DFT results

rhombohedral PbMn13SeS13 [R3, rhombohedral] by hybrid DFT (HSE06) → volume per atom 18.5 A^3/atom
orthorhombic MgScReN4 [Cmcm, orthorhombic] by DFT (r2SCAN) → volume per atom 12.8 A^3/atom
tetragonal Hf2Pd5Au [P4/mmm, tetragonal] by DFT (r2SCAN) → volume per atom 16.2 A^3/atom
rhombohedral YCu5S4 [R3m, rhombohedral] by DFT (r2SCAN) → volume per atom 16.4 A^3/atom
tetragonal MoFe4Ge4 [I4/m, tetragonal] by DFT (r2SCAN) → volume per atom 14.9 A^3/atom
cubic LaCuO3 [Im-3, cubic] by DFT (r2SCAN) → volume per atom 11.4 A^3/atom; vs measured: LaCuO3 (P4/mmm): volume = 11.59 Å³/atom (diffraction)
monoclinic Ir10Au22Be15 [P2/m, monoclinic] by DFT (r2SCAN) → volume per atom 13.9 A^3/atom
monoclinic antimony monophosphide [P2/m, monoclinic] by r2SCAN+rVV10 → volume per atom 24.9 A^3/atom